Simulation summary

formula, space group, case, theory, remark, computed band gap [eV], measured
LaPb intermetallic, I41/amd, "(001) slab, 5.5 Å film", HSE06 hybrid DFT, -, 0.0, -
Ni2In3 intermetallic, P-3m1, "(11-20) slab, 8.7 Å film", HSE06 hybrid DFT, -, 0.0, -
Mg2ZnCdS4 (magnesium zinc cadmium sulfide), Cm, -, r2SCAN meta-GGA, -, 2.8, -
HfTaW2Si2 (hafnium tantalum tungsten silicide), Fmm2, "(110) slab, 4.4 Å film", HISS, -, 0.0, -
TiNiCu2 intermetallic, -, "(010) film, about 8 Å thick (on the ordered crystal's own axes), with Pt for the outermost Cu", mBEEF, -, 0.0, -
Y4N2Br5Cl, Cm, -, r2SCAN meta-GGA, -, 2.2, -
CoAg, P-3m1, "(10-10) surface, 4.7 Å film", DFT (PBEsol), -, 0.0, -
NaCu3ZrSe2S2, Cmm2, -, DD-RSH-CAM+SOC, -, 3.3, -
InGeS3, P-31m, "sheet, 1 layer", HSE06+D3, -, 2.7, -
SrZnBiH (strontium zinc bismuth hydride), P3m1, "(11-20) slab, 11.2 Å film", r2SCAN meta-GGA, -, 1.4, -
NaCuZrTe3 (sodium copper zirconium telluride), Pnma, "(100) slab, 7.4 Å film", r2SCAN+D3(BJ), -, 0.0, -
BiCoO3, Pnma, -, HSE06 hybrid DFT, -, 1.6, "BiCoO3 (tetragonal perovskite, P4mm): band gap 1.7 eV (powder, soft X-ray emission and absorption)"
In6AlGaPtO8, F-43m, -, WC, -, 0.8, -
CaMnSb2, P4/nmm, -, PBEsol+SOC, not the ground state, 0.0, -
alpha-Cr, -, -, HSE06 hybrid DFT, -, 0.0, "band gap 0 eV (a metal, no gap)"
Pb3Sn2S2Se3, R3m, "(11-20) surface, 6.3 Å film", r2SCAN meta-GGA, "doubtful: the cells may differ in a second way, such as a distortion that only some of them made, so their differences needn't come from the stated change", 0.6, -